We ran r2SCAN+rVV10 shifted to the HSE06 gap on C<sub>20</sub>H<sub>22</sub>MnN<sub>12</sub>O<sub>4</sub> (space group P-1) and found that its 589 nm refractive index along an indicatrix axis inclined at 35° to b is 1.51, its n(589 nm) at 48° from the a axis is 1.81 and its n(589 nm) at 43° from the a axis is 2.01.
When Ta<sub>2</sub>MoO<sub>6</sub> (tantalum molybdenum oxide) (space group P4<sub>2</sub>/mnm) is calculated with r2SCAN+U shifted to the HSE06 gap, the ordinary-ray index of refraction at a wavelength of 589 nm is 2.54 and the refractive index along the c axis at 589 nm is 3.65.
When Tl3AtF2 (space group P21/m) is calculated with r2SCAN+rVV10 shifted to the HSE06 gap, the n(589 nm) at 11° from the a axis is 2.52, the refractive index along the b axis at 589 nm is 2.56 and the principal index of refraction at λ = 589 nm with vibration direction 20° from c is 2.65.
We ran r2SCAN shifted to the HSE06 gap on ZrCu<sub>2</sub>TeSe<sub>2</sub> (space group C2/m) and found that its refractive index along the b axis at 589 nm is 3.23, its n(589 nm) at 26° from the a axis is 3.45 and its principal index of refraction at λ = 589 nm with vibration direction 15° from c is 3.86.
When Cs<sub>3</sub>ScNp<sub>2</sub>Te<sub>6</sub> (cesium scandium neptunium telluride) (space group C2/m) is calculated with r2SCAN+rVV10 shifted to the HSE06 gap, the refractive index at 589 nm normal to the ab plane is 2.61, the RI at 589 nm (along a) is 3.21 and the refractive index along the b axis at 589 nm is 3.53.
When AgTl<sub>2</sub>PSe<sub>4</sub> (space group I-4) is calculated with r2SCAN+rVV10 shifted to the HSE06 gap, the ordinary-ray index of refraction at a wavelength of 589 nm is 3.44 and the refractive index along the c axis at 589 nm is 3.24.
Experimentally, MoMgO4 (C2/m) has a refractive index of 1.84 (powder, at 589 nm, greatest principal value, grain immersion in white light). We ran r2SCAN shifted to the HSE06 gap on wolframite-type MoMgO<sub>4</sub> (space group P2/c) and found that its refractive index along the b axis at 589 nm is 2.21, its n(589 nm) at 22° from the a axis is 2.36 and its principal index of refraction at λ = 589 nm with vibration direction 22° from c is 2.39.
We ran r2SCAN+rVV10 shifted to the HSE06 gap on TlBi<sub>2</sub>Cl<sub>7</sub> (thallium bismuth chloride) (space group P-1) and found that its n(589 nm) at 11° from the a axis is 2.18, its 589 nm refractive index along an indicatrix axis inclined at 9° to b is 2.20 and its refractive index approximately perpendicular to (001) at a wavelength of 589 nm is 2.21.
When PbCa<sub>2</sub>GeCl<sub>8</sub> (space group P2/m) is calculated with r2SCAN shifted to the HSE06 gap+SOC, the n(589 nm) at 44° from the a axis is 1.95, the principal index of refraction at λ = 589 nm with vibration direction 44° from c is 1.97 and the refractive index along the b axis at 589 nm is 2.00.
We ran r2SCAN shifted to the HSE06 gap on CuIrS2 (space group P21/m) and found that its refractive index along the b axis at 589 nm is 3.65, its principal index of refraction at λ = 589 nm with vibration direction 34° from c is 3.80 and its n(589 nm) at 52° from the a axis is 3.90.
We ran r2SCAN+rVV10 shifted to the HSE06 gap on C20H14O4 (space group P-1) and found that its n(589 nm) at 44° from the a axis is 1.63, its 589 nm refractive index along an indicatrix axis inclined at 53° to b is 2.11 and its principal index of refraction at λ = 589 nm with vibration direction 32° from c is 2.27.
We ran r2SCAN+rVV10 shifted to the HSE06 gap on C<sub>19</sub>H<sub>14</sub>FN<sub>3</sub>O<sub>3</sub> (space group P-1) and found that its 589 nm refractive index along an indicatrix axis inclined at 38° to b is 1.65, its n(589 nm) at 24° from the a axis is 1.84 and its principal index of refraction at λ = 589 nm with vibration direction 43° from c is 2.11.
We ran r2SCAN shifted to the HSE06 gap on BaCuH<sub>3</sub> (barium copper hydride) (space group Cmc2<sub>1</sub>) and found that its RI at 589 nm (along a) is 2.52, its refractive index along the b axis at 589 nm is 2.52 and its refractive index along the c axis at 589 nm is 2.56.
When SrMg<sub>5</sub>Br<sub>12</sub> (strontium magnesium bromide) (space group C2/m) is calculated with r2SCAN+rVV10 shifted to the HSE06 gap, the refractive index at 589 nm normal to the ab plane is 1.84, the refractive index along the b axis at 589 nm is 1.87 and the RI at 589 nm (along a) is 1.87.
When Ba3Co2RuO9 (space group Cm) is calculated with r2SCAN+U shifted to the HSE06 gap, the n(589 nm) at 9° from the a axis is 2.43, the 589 nm refractive index along an indicatrix axis inclined at 7° to b is 2.46 and the refractive index approximately perpendicular to (001) at a wavelength of 589 nm is 2.65.
We ran r2SCAN+rVV10 shifted to the HSE06 gap on Ga2SeS (space group P-3m1) and found that its ordinary-ray index of refraction at a wavelength of 589 nm is 2.76 and its refractive index along the c axis at 589 nm is 2.77.